r2SCAN+rVV10 predicts that TlPdHfLi (space group F-43m, no. 216) has a net moment of 0.0 μB/atom.
r2SCAN predicts that ZnNi2Ce2 (space group Immm, no. 71) has a volume of 19 Å³/atom.
HSE06 gives CaTaF7 (space group P21/m) an energy of formation of -3.6 eV/atom.
HSE06 predicts that Rb2K4SbP (space group R-3m) has a calculated least direct gap of 1.60 eV.
r2SCAN predicts that ZnSrOSe (space group P6_3mc, no. 186) has a density of 4.98 g/cm³, an energy above competing phases of 0 meV/atom and a cohesive energy of 4.16 eV/atom.
r2SCAN gives Nb2Co3Ni (space group P63/mmc) (no spin) a volume of 12 Å³/atom.
r2SCAN gives NbMnRu2 (space group Fm-3m) an energy of formation of -0.3 eV/atom.
r2SCAN+rVV10 predicts that NbClF3 (space group C2/m) has a net moment of 0.0 μB/atom.
r2SCAN predicts that VCrNaO6 (space group C2, no. 5) has a density of 2.63 g/cm³, an energy above competing phases of 28 meV/atom and a cohesive energy of 5.05 eV/atom.
vdW-DF3-opt2 predicts that AuBi2S3Cl (space group Cm, no. 8) has an energy of formation of -0.4 eV/atom.
r2SCAN+U+rVV10 gives CrNa2Cl4 (space group P2_1/c, no. 14) a calculated least direct gap of 1.74 eV.
PBE0 gives BaCaC2O6 (space group R-3c, no. 167) a calculated band gap of 7.4 eV.
r2SCAN predicts that RuBiNa2O6 (space group R-3, no. 148) has a calculated band gap of 0.8 eV.
r2SCAN predicts that TiHfF6 (space group Fm-3m, no. 225) has a density of 4.09 g/cm³, an energy above competing phases of 47 meV/atom and a cohesive energy of 5.76 eV/atom.
r2SCAN gives ScPd2Al3 (space group P6/mmm) (remark: the magnetic order is undecided) a net moment of 0.0 μB/atom.
r2SCAN predicts that AgNa2SbS4 (space group I-42m, no. 121) has a volume of 27 Å³/atom.
r2SCAN+rVV10 predicts that CdBiTlSe3 (space group R3m, no. 160) has a bulk modulus of 45 GPa.
HSE06 predicts that CaBr4 (space group R-3m) has a calculated band gap of 2.8 eV.
r2SCAN predicts that RbHgNbF6 (space group F-43m) has an electronic permittivity by r2SCAN of 2.12.
PBE gives NiTi2 (space group Fddd, no. 70) a shear modulus of 17.8 GPa and a Young's modulus of 51 GPa.
r2SCAN predicts that Cu2PbO2 (space group C2/c, no. 15) has a bulk modulus of 59 GPa.
r2SCAN+rVV10 predicts that SnAl2Te4 (space group C2/c, no. 15) has an energy of formation of -0.4 eV/atom.
r2SCAN gives VCaSrN3 (space group C2/c, no. 15) (NM calculation) a calculated least direct gap of 1.90 eV.
r2SCAN+U predicts that CaCrF4 (space group I4/mcm) has a density of 3.59 g/cm³ and an energy above competing phases of -18 meV/atom.
r2SCAN predicts that FeCr4VS8 (space group P2/m) has a net moment of 0.0 μB/atom.
r2SCAN gives IrPt2B2 (space group P63/mmc) a net moment of 0.0 μB/atom.
r2SCAN predicts that K3ThF7 (space group P4/mbm) has a net moment of 0.0 μB/atom.
r2SCAN gives Li3VS4 (space group P-43m) a net moment of 0.0 μB/atom.
RPBE gives WMoO6 (space group Pmc21) (compare: mixture) a volume in RPBE of 16.59 Å³ per atom and a formation energy in RPBE of -1.891 eV per atom.
r2SCAN+rVV10 gives CuSrTeO4 (space group Cc, no. 9) a net moment of 0.0 μB/atom.
r2SCAN+U gives MnRb2Br4 (space group P4/mmm, no. 123) a net moment of 0.0 μB/atom.
r2SCAN predicts that bct Si (space group I4/mmm, no. 139) has a volume of 21 Å³/atom. Experiment gives Si (Fd-3m) a volume of 20.02 Å³/atom (300 K, diffraction).